Simulation summary

Within DFT-HSE06, the scandium cobalt aluminum germanide Sc₃CoAl₃Ge₂ (space group P6̄2m, no. 189) is found to have a density of states within about 0.4 eV of the Fermi energy of 0.237 states/eV per atom.

TaMo4 (space group P-1) was studied in BLYP, where its density of states within about 0.4 eV of the Fermi energy equals 0.544 states/eV per atom.

Within DFT-PBEsol, ordered InAs₀.₇₅P₀.₂₅ (space group Pm3̄m, no. 221) is found to have a density of states within about 0.4 eV of the Fermi energy of 0.498 states/eV per atom, a highest zone-center phonon frequency of the computed cell of 194.5 cm^-1 and an excess enthalpy over a mechanical mixture of Fm3̄m InP and Fm3̄m InAs of 9.209 meV per atom.

HfCu₃Se₂S₂ (space group Cmm2, no. 35) was studied in DFT (LDA), where its density of states within about 0.4 eV of the Fermi energy equals 0.692 states/eV per atom.

Sc₂NbSiO₇ (space group Cm, no. 8) (at the lattice parameters of Sc₂NbVO₇) was studied in AM05+U (remark: doubtful: a missing or small moment may come from starting with too little spin, or none), where its density of states within about 0.4 eV of the Fermi energy equals 0.421 states/eV per atom.

Within rSCAN, the vanadium fluoride VF₃ (space group Pm3̄m, no. 221) (remark: doubtful: the run may have ended in a false, metastable or unconverged electronic or spin state) is found to have a density of states within about 0.4 eV of the Fermi energy of 0.608 states/eV per atom.

the V-Mo compound VMo (space group P4/nmm, no. 129) (4/4 SL) was studied in DFT-HSE06, where its density of states within about 0.4 eV of the Fermi energy equals 0.656 states/eV per atom.

the Zr-Sc-In-Al compound ZrScInAl (space group I4/mmm, no. 139) was studied in vdW-DF-cx, where its density of states within about 0.4 eV of the Fermi energy equals 0.802 states/eV per atom and its excess enthalpy over a mechanical mixture of P4/mmm Zr₂InAl and P4/mmm Sc₂InAl equals 19.78 meV per atom.

Within DFT-PBEsol, the hafnium zirconium tin selenide HfZrSnSe₆ (space group R3, no. 146) is found to have a density of states within about 0.4 eV of the Fermi energy of 0.232 states/eV per atom.

Sc₃Ir₃Co₃Al₂In (space group Imm2, no. 44) was studied in DFT-PBEsol, where its density of states within about 0.4 eV of the Fermi energy equals 0.375 states/eV per atom, its Hill-averaged shear modulus GH equals 91.56 GPa, its Young's modulus E in the Hill approximation equals 234.8 GPa, its highest zone-center phonon frequency of the computed cell equals 337.7 cm^-1, its excess enthalpy over a mechanical mixture of F4̄3m ScIrCoAl and F4̄3m ScIrCoIn equals 2.780 meV per atom and its Poisson's ratio νH in the Hill approximation equals 0.282.

Within DFT-HSE06, the tungsten silicide WSi₂ (space group Fmmm, no. 69) is found to have a density of states within about 0.4 eV of the Fermi energy of 0.065 states/eV per atom.

Within HSE06+D3(BJ), ZrTi3Te8 (space group R-3m) (remark: doubtful) is found to have a density of states within about 0.4 eV of the Fermi energy of 0.241 states/eV per atom.

Within DFT-HSE06, the nickel palladium platinum antimonide Ni₂PdPt₃Sb₆ (space group R3̄, no. 148) is found to have a density of states within about 0.4 eV of the Fermi energy of 0.365 states/eV per atom, a highest zone-center phonon frequency of the computed cell of 215.6 cm^-1 and an excess enthalpy over a mechanical mixture of P3̄m1 NiPtSb₂ and P3̄m1 PdPtSb₂ of 12.80 meV per atom.

the titanium carbide Ti₆C₅ (space group C2/m, no. 12) was studied in optB86b-vdW, where its density of states within about 0.4 eV of the Fermi energy equals 0.316 states/eV per atom.

Within mBEEF, ZrNbAl (space group I4/mmm) is found to have a density of states within about 0.4 eV of the Fermi energy of 0.806 states/eV per atom.

Within DFT-HSE06, W₂V₂Ge₃Si₅ (space group P4mm, no. 99) is found to have a density of states within about 0.4 eV of the Fermi energy of 0.256 states/eV per atom.

the Ir-Co compound Ir₄Co (space group I4/m, no. 87) was studied in SCAN+rVV10, where its density of states within about 0.4 eV of the Fermi energy equals 0.836 states/eV per atom, its spin polarisation in the vicinity of the Fermi level equals -7.70 % and its highest spin moment of any atom equals 1.877 μ_B.

Within DFT-PBEsol, the Zr-Ti-V-Mo compound ZrTiV₄Mo₆ (space group C2/m, no. 12) is found to have a density of states within about 0.4 eV of the Fermi energy of 1.052 states/eV per atom, a Hill-averaged shear modulus GH of 45.82 GPa, a Young's modulus E in the Hill approximation of 128.2 GPa, a highest zone-center phonon frequency of the computed cell of 295.3 cm^-1, an excess enthalpy over a mechanical mixture of Cmmm TiV₂Mo₃ and Cmmm ZrV₂Mo₃ of 5.888 meV per atom and a Poisson's ratio νH in the Hill approximation of 0.399.

Within DFT-r2SCAN, the Fe-Be compound FeBe₃ (space group P4/mmm, no. 123) (remark: not the ground state) is found to have a density of states within about 0.4 eV of the Fermi energy of 0.344 states/eV per atom, a highest zone-center phonon frequency of the computed cell of 617.9 cm^-1 and a highest spin moment of any atom of 1.699 μ_B.

the titanium tungsten nitride TiW₂N₃ (space group P6₃mc, no. 186) was studied in TM, where its density of states within about 0.4 eV of the Fermi energy equals 0.527 states/eV per atom.

Within HISS, the yttrium aluminum nitride Y₃AlN (space group Pm3̄m, no. 221) is found to have a density of states within about 0.4 eV of the Fermi energy of 0.340 states/eV per atom and a highest zone-center phonon frequency of the computed cell of 441.9 cm^-1.

Within DFT-r2SCAN, the Hf-Zn-In compound HfZnIn₂ (space group C2/m, no. 12) is found to have a density of states within about 0.4 eV of the Fermi energy of 0.296 states/eV per atom.

AgSO4 (space group P-1) was studied in DFT-PBEsol, where its density of states within about 0.4 eV of the Fermi energy equals 0.314 states/eV per atom.

the nickel carbide Ni₃C (space group R3̄c, no. 167) was studied in DFT-HSE06, where its density of states within about 0.4 eV of the Fermi energy equals 0.360 states/eV per atom.

the Ta-Rh-Au compound Ta₄Rh₃Au (space group I4/mmm, no. 139) was studied in DFT-HSE06, where its density of states within about 0.4 eV of the Fermi energy equals 0.583 states/eV per atom, its Hill-averaged shear modulus GH equals 94.78 GPa, its Young's modulus E in the Hill approximation equals 252.6 GPa, its highest zone-center phonon frequency of the computed cell equals 227.4 cm^-1, its excess enthalpy over a mechanical mixture of P4/mmm TaRh and P4/mmm TaAu equals 15.62 meV per atom and its Poisson's ratio νH in the Hill approximation equals 0.333.

the Mn-Fe-Ag-Al compound MnFeAgAl₃ (space group I4/mmm, no. 139) was studied in AM05, where its density of states within about 0.4 eV of the Fermi energy equals 0.738 states/eV per atom, its spin polarisation in the vicinity of the Fermi level equals -56.39 % and its highest spin moment of any atom equals 1.814 μ_B.

Within DFT (LDA), La2Zn3Hg3Si2 (space group C2) is found to have a density of states within about 0.4 eV of the Fermi energy of 0.281 states/eV per atom.

the Ir-Zn-Al compound Ir₂ZnAl (space group I4/mmm, no. 139) was studied in DFT-r2SCAN, where its density of states within about 0.4 eV of the Fermi energy equals 0.273 states/eV per atom and its highest zone-center phonon frequency of the computed cell equals 332.3 cm^-1.

Ta5Au (space group P2/m) was studied in DFT-PBEsol, where its density of states within about 0.4 eV of the Fermi energy equals 0.912 states/eV per atom.

Within BLYP, Ba2Pd2SiGe5 (space group Amm2) is found to have a density of states within about 0.4 eV of the Fermi energy of 0.407 states/eV per atom and an excess enthalpy over a mechanical mixture of I4mm BaPdSi₃ and I4mm BaPdGe₃ of 4.230 meV per atom.

Measurements on FeSn2 (I4/mcm) find an ordered moment of 1.7 μB (for Fe, at 5 K). FeSn2 (space group P4/mmm) was studied in DFT-r2SCAN, where its density of states within about 0.4 eV of the Fermi energy equals 0.312 states/eV per atom, its spin polarisation in the vicinity of the Fermi level equals 11.59 %, its highest zone-center phonon frequency of the computed cell equals 199.3 cm^-1 and its highest spin moment of any atom equals 2.351 μ_B.

Sc₆Bi₄SeS (space group C2/m, no. 12) was studied in BEEF-vdW, where its density of states within about 0.4 eV of the Fermi energy equals 0.508 states/eV per atom and its excess enthalpy over a mechanical mixture of Immm Sc₃Bi₂Se and Immm Sc₃Bi₂S equals 0.493 meV per atom.